DFT results

Task: estimate the rVV10 result for a sheet of VSe2 [P-6m2] (3 layers).
Answer: cleaving energy 0.5 J m⁻²

Q: What does LDA give for BaSr3S4 [P63/mmc]?
A: The calculated VBM–CBM gap is 1.8 eV.

Task: estimate the PBEsol+SOC result for Rh5Co7 [P3m1, trigonal].
Answer: density of states N(E) averaged over approximately EF ± 0.4 eV 1.237 states/eV per atom, largest atomic spin magnetic moment 1.881 μB and magnitude of the largest atomic orbital magnetic moment 0.096 μB

Task: estimate the Stillinger-Weber (force field) result for ordered HgSe0.25Te0.5S0.25 [P1, triclinic].
Answer: volume 30 Å^3/atom

Q: What does r2SCAN give for Ru(Ir) in Ti2IrSi2 [C2/m, monoclinic] (1 in 6)?
A: The density of states N(E) averaged over approximately EF ± 0.4 eV is 0.595 states/eV per atom.

Q: What does r2SCAN give for Sr3MnSnO7 [I4mm, tetragonal] (remark: not the ground state)?
A: The density of states N(E) averaged over approximately EF ± 0.4 eV is 0.288 states/eV per atom, the spin polarization around the Fermi energy is 16.65 % and the largest atomic spin magnetic moment is 2.614 μB.

Q: What does r2SCAN give for RbPtO6I (11-20) [P312, trigonal] (10.4 Å film)?
A: The calculated lowest direct band-gap energy E_dir is 1.181 eV.

Task: estimate the r2SCAN+D3(BJ) result for the (010) surface of SrCaAg [C2/m] (8.7 Å film).
Answer: density of states N(E) averaged over approximately EF ± 0.2 eV 0.791 states/eV per atom

Task: estimate the r2SCAN result for Nb2Co7 [C2/m] (remark: doubtful).
Answer: longitudinal sound velocity vl (polycrystalline) 5.758 km/s, polycrystalline shear wave velocity 2.900 km/s and Debye characteristic temperature from elastic data 420.4 K

Task: estimate the HSE06 result for Hf(Y) in KYSiS4 [P2_1, monoclinic] (1 in 4).
Answer: calculated largest energy gap near the Fermi level 2.653 eV, calculated occupied-unoccupied gap 1.072 eV, total spin magnetic moment of the cell 1 μB and largest atomic spin magnetic moment 0.500 μB

Task: estimate the LDA result for Sc3O (10-10) [R-3c, rhombohedral] (8.1 Å film).
Answer: density of states N(E) averaged over approximately EF ± 0.2 eV 1.276 states/eV per atom

Q: What does HSE06 give for the (100) surface of BaBiS2F [P4/nmm] (8.4 Å film)?
A: The calculated lowest direct band-gap energy E_dir is 1.801 eV.

Task: estimate the r2SCAN-L result for Fe(W) (site 1 of 2) in NbW3Se8 [Imm2, orthorhombic] (1 in 6).
Answer: density of states N(E) averaged over approximately EF ± 0.4 eV 0.123 states/eV per atom

Q: What does r2SCAN give for the (110) surface of HgZnO2 [I-42d] (3.5 Å film)?
A: The calculated VBM–CBM gap is 2.1 eV.

Task: estimate the r2SCAN result for a neutral P vacancy (site 3 of 7) in In3GaAl3P7 [Cm] (42-atom cell, from the pure elements).
Answer: ΔEf 4.2 eV

Q: What does HSE06 give for Zr substituting for Sn (6-fold site) in Sn2GeSi3N8 [R3m] (1 in 4)?
A: The calculated largest energy gap near the Fermi level is 2.814 eV and the calculated occupied-unoccupied gap is 2.814 eV.

Q: What does HSE06 give for the (0001) surface of C40 TiSi2 [P6222] (8.7 Å film)?
A: The calculated VBM–CBM gap is 0.0 eV.
Experimentally, bulk TiSi2 (ε) has a band gap of 0 eV (metallic, no gap).

Q: What does r2SCAN give for RbNa2AuO2 (001) [Pnnm, orthorhombic] (10.1 Å film)?
A: The ionization potential (IP) is 3.2 eV.

Q: What does HSE06 give for Nb5Cr (010) [Cmmm, orthorhombic] (6.7 Å film) (remark: doubtful: the k-mesh, or the interpolation on it, may be too coarse)?
A: The E_vac − EF is 4.6 eV.

Q: What does r2SCAN give for a neutral S-on-Te antisite (site 3 of 4) in Cd6HgS3Te4 [R3m] (42-atom cell, from the pure elements)?
A: The ΔEf is -0.5 eV.

Task: estimate the MS0 result for trirutile NiTa2O6.
Answer: largest atomic spin magnetic moment 1.704 μB
When it is measured, the ordered moment is 1.93 μB (tri-rutile, for Ni, 2 K, neutron powder diffraction).

Q: What does SCAN give for ordered Ba2C2Br0.5Cl0.5 [C2, monoclinic] (remark: doubtful: the average over energy may be far from the value at the Fermi level itself, and can even change the other way)?
A: The density of states N(E) averaged over approximately EF ± 0.4 eV is 0.364 states/eV per atom.

Q: What does PBEsol give for Ni(Ca) in CaAl2O4 [P2_1/m, monoclinic] (1 in 4)?
A: The total spin magnetic moment of the cell is 2 μB and the largest atomic spin magnetic moment is 1.500 μB.

Task: estimate the PET-OMat-S (machine-learned potential) result for Cu substituting for Mn in MnGa12 [Im-3] (1 in 4).
Answer: substitutional energy 0.4 eV

Task: estimate the HSEsol result for the (001) surface of Ag8In [I4/mmm] (4.1 Å film).
Answer: calculated VBM–CBM gap 0.0 eV

Q: What does PBEsol give for Lu2Si2O7 [C2/m]?
A: The arithmetic mean of the Voigt and Reuss shear moduli is 65.49 GPa, the Hill Young's modulus EH is 172.0 GPa, the VRH Poisson's ratio is 0.313, the longitudinal sound velocity vl (polycrystalline) is 6.221 km/s, the polycrystalline shear wave velocity is 3.243 km/s and the Debye characteristic temperature from elastic data is 464.8 K.
Measurements on it find a Young's modulus of 198 GPa (beta (type C), ceramic, 300 K, nanoindentation).

Q: What does r2SCAN give for the (110) surface of CrRh4 [I4/m] (8.4 Å film) (remark: doubtful)?
A: The E_vac − EF is 4.5 eV.

Task: estimate the r2SCAN result for ordered HfGa0.5Al1.5 [R-3m, rhombohedral].
Answer: a-axis lattice constant 5.251 Å and c lattice constant 12.73 Å

Task: estimate the HSE06 result for PtAuAg2 [Pmm2, orthorhombic].
Answer: calculated VBM–CBM gap 0.0 eV

Task: estimate the MACE-MPA-0 (machine-learned potential) result for Fe3Co6NiPd5 [Cm, monoclinic].
Answer: enthalpy of formation 0.1 eV atom⁻¹

Task: estimate the vdW-DF-C09 result for an ultrathin sheet of ScInSnF6 [P3, trigonal] (1 layer) (remark: doubtful).
Answer: ionization potential (IP) 7.8 eV

Q: What does PBEsol give for Pb substituting for Al in Cd4Al6O12Te [I-43m] (1 in 12) (remark: doubtful: the moment doesn't fit the electron count, so bands are partly filled on this k-mesh)?
A: The calculated largest energy gap near the Fermi level is 1.407 eV and the calculated occupied-unoccupied gap is 0.000 eV.